Simulation summary

Experiment gives SrFe2As2 (I4/mmm) a highest zone-centre phonon of 264 cm⁻¹ (tetragonal ThCr2Si2 type, 300 K, polarized Raman scattering). LDA gives tetragonal Sr-122 (SrFe2As2) (I4/mmm, No. 139) (remark: without LO-TO splitting) a highest zone-center phonon frequency of 338 cm⁻¹.
In experiments on BaO (Fm-3m), the highest zone-centre phonon is 146 cm⁻¹ (infrared TO mode). r²SCAN predicts that rock-salt BaO (Fm-3m) (remark: without LO-TO splitting) has a highest zone-center phonon frequency of 103 cm⁻¹.
Measurements on LiCl (Fm-3m) find a highest zone-centre phonon of 201 cm⁻¹ (film, far-infrared transmission). PBEsol gives rock salt lithium chloride (remark: without LO-TO splitting) a highest zone-center phonon frequency of 206 cm⁻¹.
When PbF2 (Fm-3m) is measured, the highest zone-centre phonon is 257 cm⁻¹ (300 K, Raman scattering). vdW-DF3-opt2 gives beta-lead difluoride (remark: without LO-TO splitting) a highest zone-center phonon frequency of 248 cm⁻¹.
Experiment gives ZnCr2O4 (Fd-3m) a highest zone-centre phonon of 688 cm⁻¹ (cubic spinel, single crystal, 300 K, Raman scattering). r2SCAN0 gives zincochromite (zinc chromite) (remark: without LO-TO splitting) a highest zone-center phonon frequency of 724 cm⁻¹.
In the lab, InAs (F-43m) shows a highest zone-centre phonon of 217 cm⁻¹ (at room temperature, by Raman scattering). optB86b-vdW gives zinc-blende InAs (F-43m) (remark: without LO-TO splitting) a highest zone-center phonon frequency of 205 cm⁻¹.
In experiments on LiYF4 (I41/a), the highest zone-centre phonon is 447 cm⁻¹ (Raman). vdW-DF2 predicts that LiYF4 (I41/a) (remark: without LO-TO splitting) has a highest zone-center phonon frequency of 452 cm⁻¹.
PET-OMat, harmonic, on a structure that the potential relaxed and DFT didn't gives monoclinic KYbW (remark: without LO-TO splitting) a highest zone-center phonon frequency of 889 cm⁻¹.
r2SCAN+D4 predicts that monoclinic Li3NiCoMnO6 (C2, No. 5) (remark: without LO-TO splitting) has a highest zone-center phonon frequency of 614 cm⁻¹.
Measurements on Cu2ZnSnSe4 (I-4) find a highest zone-centre phonon of 236 cm⁻¹ (powder, Raman). vdW-DF-cx predicts that stannite CZTSe (remark: without LO-TO splitting) has a highest zone-center phonon frequency of 222 cm⁻¹.
As measured, ZnWO4 (P2/c) has a highest zone-centre phonon of 908 cm⁻¹ (wolframite, monoclinic, powder, 300 K, Raman scattering). r2SCAN+D4 predicts that monoclinic zinc tungstate (remark: without LO-TO splitting) has a highest zone-center phonon frequency of 906 cm⁻¹.
In experiments on CuGaS2 (I-42d), the highest zone-centre phonon is 372 cm⁻¹ (chalcopyrite, Raman spectroscopy). revTPSS predicts that chalcopyrite CuGaS2 (I-42d) (remark: without LO-TO splitting) has a highest zone-center phonon frequency of 349 cm⁻¹.
In the lab, NaCl (Fm-3m) shows a highest zone-centre phonon of 164 cm⁻¹ (film, far-infrared transmission). optB88-vdW predicts that rock-salt NaCl (Fm-3m) (remark: without LO-TO splitting) has a highest zone-center phonon frequency of 175 cm⁻¹.
Measurements on RbF (Fm-3m) find a highest zone-centre phonon of 156 cm⁻¹ (far-infrared reflection). B3LYP gives rock salt rubidium fluoride (remark: without LO-TO splitting) a highest zone-center phonon frequency of 138 cm⁻¹.
Experimentally, CoSb3 (Im-3) has a highest zone-centre phonon of 275 cm⁻¹ (infrared reflectivity). OFR2 predicts that skutterudite cobalt triantimonide (remark: without LO-TO splitting) has a highest zone-center phonon frequency of 273 cm⁻¹.
As measured, LiCoO2 (R-3m) has a highest zone-centre phonon of 595 cm⁻¹ (rhombohedral layered, Raman spectroscopy). revPBE predicts that O3-lithium cobaltate (remark: without LO-TO splitting) has a highest zone-center phonon frequency of 559 cm⁻¹.
When PdSe2 (Pbca) is measured, the highest zone-centre phonon is 271.5 cm⁻¹ (orthorhombic puckered pentagonal layered, 300 K, Raman). PBE0 gives orthorhombic palladium diselenide (remark: without LO-TO splitting) a highest zone-center phonon frequency of 286 cm⁻¹.
Experimentally, BaZrO3 (Pm-3m) has a highest zone-centre phonon of 516 cm⁻¹ (cubic perovskite, single crystal, infrared reflectivity with Kramers-Kronig analysis). rev-vdW-DF2 predicts that cubic BZO (Pm-3m, No. 221) (remark: without LO-TO splitting) has a highest zone-center phonon frequency of 500 cm⁻¹.
r2SCAN+rVV10 gives β-Bi2Mo2O9 (remark: without LO-TO splitting) a highest zone-center phonon frequency of 919 cm⁻¹.
Experiment gives MnTiO3 (R-3) a highest zone-centre phonon of 684 cm⁻¹ (ilmenite, ceramic, 300 K, Raman spectroscopy). vdW-DF2 gives pyrophanite (MnTiO3) (R-3) (remark: without LO-TO splitting) a highest zone-center phonon frequency of 608 cm⁻¹.
In experiments on Ta4AlC3 (P63/mmc), the highest zone-centre phonon is 685 cm⁻¹ (α, highest Raman-active mode, E1g, Raman spectroscopy). r2SCAN+D4 gives Ta4AlC3 MAX phase (remark: without LO-TO splitting) a highest zone-center phonon frequency of 718 cm⁻¹.
HSE06 predicts that pyrochlore yttrium dititanate (remark: without LO-TO splitting) has a highest zone-center phonon frequency of 801 cm⁻¹.
r²SCAN predicts that hexagonal Ti2InC (P63/mmc, No. 194) (remark: without LO-TO splitting) has a highest zone-center phonon frequency of 632 cm⁻¹.
PET-OMat, harmonic, on a structure that the potential relaxed and DFT didn't predicts that WTe2 (Pmn21) (remark: without LO-TO splitting) has a highest zone-center phonon frequency of 228 cm⁻¹.